Simulation summary

formula & space group & functional & remark & result & measured \\
\hline
CrP$_{2}$ & Pnnm & r²SCAN+rVV10 & - & maximum local magnetic moment 2.18 μ_B; volume magnetization μ$_{0M}$ 0.00 T; energy change from FM to the most stable non-FM ordering -127 meV per magnetic atom & - \\
Na2Gd2Ti3O10 & I4/mmm & r2SCAN & - & maximum local magnetic moment 6.91 μ_B; volume magnetization μ$_{0M}$ 0.00 T; energy change from FM to the most stable non-FM ordering -1 meV per magnetic atom & - \\
EuBi$_{2}$O$_{4}$Br & P4/mmm & PBE & - & maximum local magnetic moment 6.02 μ_B; volume magnetization μ$_{0M}$ 0.00 T; energy change from FM to the most stable non-FM ordering -6 meV per magnetic atom & - \\
Gd$_{6}$SiS$_{7}$ & R3 & r2SCAN & - & maximum local magnetic moment 7.00 μ_B; volume magnetization μ$_{0M}$ 0.00 T; energy change from FM to the most stable non-FM ordering -8 meV per magnetic atom & - \\
VMo$_{2}$O$_{6}$ & P4$_{2}$/mnm & r2SCAN & - & maximum local magnetic moment 1.14 μ_B; volume magnetization μ$_{0M}$ 0.00 T; spin polarization ratio at the Fermi energy (absolute value) 0.0 %; energy change from FM to the most stable non-FM ordering -21 meV per magnetic atom & - \\
Na2Fe3O5 & P-3m1 & r²SCAN+U & the magnetic order is undecided & maximum local magnetic moment 4.03 μ_B; volume magnetization μ$_{0M}$ 0.07 T; spin polarization ratio at the Fermi energy (absolute value) 72 %; energy change from FM to the most stable non-FM ordering -23 meV per magnetic atom & - \\
Cs$_{3}$Mn$_{2}$Fe$_{4}$As$_{6}$ & Fmmm & r2SCAN & - & maximum local magnetic moment 3.89 μ_B; volume magnetization μ$_{0M}$ 0.00 T; spin polarization ratio at the Fermi energy (absolute value) 0.0 %; energy change from FM to the most stable non-FM ordering -341 meV per magnetic atom & - \\
Ga$_{2}$CrSe$_{4}$ & I$\bar{4}$ & PBE & - & maximum local magnetic moment 3.32 μ_B; volume magnetization μ$_{0M}$ 0.00 T; spin polarization ratio at the Fermi energy (absolute value) 0.0 %; energy change from FM to the most stable non-FM ordering -12 meV per magnetic atom & - \\
UAsTe & I4/mmm & r²SCAN+rVV10 & - & maximum local magnetic moment 2.36 μ_B; volume magnetization μ$_{0M}$ 0.00 T; spin polarization ratio at the Fermi energy (absolute value) 0.0 %; energy change from FM to the most stable non-FM ordering -222 meV per magnetic atom & ordered moment 1.6 μB (UGeTe type, for U), saturation moment per atom 0.43 μB (magnetization) \\
CoMo$_{2}$S$_{4}$ & C2/m & r2SCAN & - & maximum local magnetic moment 1.89 μ_B; volume magnetization μ$_{0M}$ 0.00 T; spin polarization ratio at the Fermi energy (absolute value) 0.0 %; energy change from FM to the most stable non-FM ordering -9 meV per magnetic atom & CoMo2S4 (Cc): ordered moment 2.14 μB (for Co, at a low temperature, by neutron diffraction, on a powder) \\
Cs2NiSb2 & I4/mmm & r2SCAN & the magnetic order is undecided & maximum local magnetic moment 0.17 μ_B; volume magnetization μ$_{0M}$ 0.01 T; energy change from FM to the most stable non-FM ordering 0.0 meV per magnetic atom & - \\
LiV$_{2}$O$_{4}$ & P4$_{1}$ & r²SCAN+U & - & maximum local magnetic moment 1.38 μ_B; volume magnetization μ$_{0M}$ 0.50 T; energy change from FM to the most stable non-FM ordering 8.5 meV per magnetic atom & - \\
AgNiF$_{3}$ & Pnma & r²SCAN+U & - & maximum local magnetic moment 1.74 μ_B; volume magnetization μ$_{0M}$ 0.00 T; energy change from FM to the most stable non-FM ordering -51 meV per magnetic atom & - \\
Cu$_{2}$Mn$_{3}$F$_{10}$ & P$\bar{1}$ & r²SCAN+U & - & maximum local magnetic moment 4.20 μ_B; volume magnetization μ$_{0M}$ 0.80 T; energy change from FM to the most stable non-FM ordering -49 meV per magnetic atom & - \\
Na$_{3}$Ni$_{2}$(SO$_{4}$)$_{2}$F$_{3}$ & Fmm2 & r2SCAN & - & maximum local magnetic moment 1.67 μ_B; volume magnetization μ$_{0M}$ 0.00 T; energy change from FM to the most stable non-FM ordering -34 meV per magnetic atom & - \\
Mn7WO12 & Im-3 & r2SCAN & - & maximum local magnetic moment 3.43 μ_B; volume magnetization μ$_{0M}$ 1.79 T; spin polarization ratio at the Fermi energy (absolute value) 100 %; energy change from FM to the most stable non-FM ordering 14 meV per magnetic atom & - \\